Computed values

crystal, space group, case, method, remark, computed VBM–CBM gap [eV], measured
SrGaTaO5, No. 15, -, mBJ, -, 5.09, -
NiAgCu2, No. 160, "(11-20) surface, slab thickness = 7.9 Å", PBEsol, -, 0.00, -
RhCo5Ni, No. 160, -, r2SCAN, -, 0.00, -
MgZn2Se2Te, Cm, "(010) surface, 8.3 Å film", r2SCAN, -, 2.68, -
Cu2Ni3Sn2, No. 8, -, PBEsol, -, 0.00, -
Ir4Bi4TeS3, R3, -, M06-HF, -, 5.38, -
TaMo3ReS10, Cm, -, rVV10, doubtful: the gap is so narrow that the bands may be crossed or inverted, 0.04, -
MnFe2F8, I-42m, "(101) surface, 13.0 Å film", HISS, not the ground state, 3.52, -
Ag5Cu, -, "(010) thin film, ~8 Å slab cut parallel to {11-20} of the hexagonal parent structure, with Cd occupying the outermost Ag sites", HSE06, -, 0.00, -
BaSrAu2AsP, No. 20, -, optPBE-vdW, -, 0.00, -
SrCuNiF6, No. 5, -, HLE16, -, 0.30, -
Cd4HgTe5, No. 8, -, WC, -, 0.35, "Cd4HgTe5 (alloy, F-43m): band gap 1.05 eV (300 K, optical transmission)"
Mg3PdAl3Ge2, P-62m, "(10-10) surface, 5.8 Å film", HSE06, -, 0.00, -
LaO2, No. 12, -, LDA, -, 3.35, -
Pd2Cu7, No. 162, "(11-20) surface, slab thickness = 9.0 Å", HSE06, -, 0.00, -
LuPb2, I4/mmm, "(100) surface, 9.6 Å film", HISS, -, 0.00, -